Computed values

| Compound | Symmetry | Method | Volume [A^3/atom] | measured |
|---|---|---|---|---|
| LiMn3Ti2O10 | P1, no. 1 | r²SCAN+U | 11.2 | - |
| CeCmV2O8 | I-4m2 | r²SCAN+U | 14.5 | - |
| Pd2Zn3In | P6/mmm | r²SCAN | 16.1 | - |
| HfPdAu | C2/m, no. 12 | r²SCAN | 17.6 | - |
| Ta3Mo5 | R-3m, no. 166 | r²SCAN | 16.4 | - |
| AcScPuO6 | P-31c, no. 163 | r²SCAN+U | 15.7 | - |
| CaAgAsO4 | I-4, no. 82 | r²SCAN | 17.7 | - |
| Cs2AgP | Cmcm | r²SCAN+rVV10 | 33.8 | - |
| TiV5Ga2 | P-4m2, no. 115 | r²SCAN | 14.4 | - |
| BaAuGa2Sn | I4mm, no. 107 | r²SCAN | 24.7 | - |
| K6U5O15(AsO4)2 | P2_1/c, no. 14 | r²SCAN | 16.8 | - |
| Fe3CoRh2 | Cmmm, no. 65 | r²SCAN | 12.8 | - |
| Sc3Ni2Ga3 | P-62m | r²SCAN | 16.6 | - |
| Cs2IrAgH6 | P-3m1 | r²SCAN | 18.1 | - |
| YZr5P6 | C2/m, no. 12 | r²SCAN | 19.1 | - |
| Ba2RhCuN | P4/mmm | r²SCAN+rVV10 | 24.2 | - |
| YbH2 | Pnma | r²SCAN | 11.0 | volume 11.84 Å³/atom (diffraction) |
| LaNi2Ge | R-3m, no. 166 | r²SCAN | 18.0 | - |
| Sc3IrGa2AlGe2 | Amm2, no. 38 | r²SCAN | 17.4 | - |
| Y10IrAl3 | P6_3/mmc, no. 194 | r²SCAN | 27.7 | - |
| PdPt3Sb8 | R-3 | r²SCAN | 23.0 | - |
| FrBePO4 | Pnma, no. 62 | r²SCAN | 14.6 | - |
| Ag3PbCl8 | Cm | r²SCAN+rVV10 | 25.2 | - |
| CaMg2Pd9 | P4/mmm | r²SCAN | 15.8 | - |
| Ca2Ni4AlGe3 | P-4m2, no. 115 | r²SCAN | 16.1 | - |
| BaGe2Br6 | C2/m, no. 12 | r²SCAN+rVV10 | 33.6 | - |
| Ca5YGa6 | Immm | r²SCAN | 24.0 | - |
| ZnGa2Te2Se2 | C2 | r²SCAN+rVV10 | 27.0 | - |
| In3SnBr5 | P2_12_12_1, no. 19 | r²SCAN+rVV10 | 31.5 | - |
| Rb3Nd2DySe6 | C2/m, no. 12 | r²SCAN+rVV10 | 31.5 | - |
| Ba2Pd4InSn3 | P-4m2, no. 115 | r²SCAN | 24.5 | - |
| WH2Br6 | C2/c, no. 15 | r²SCAN+U+rVV10 | 26.5 | - |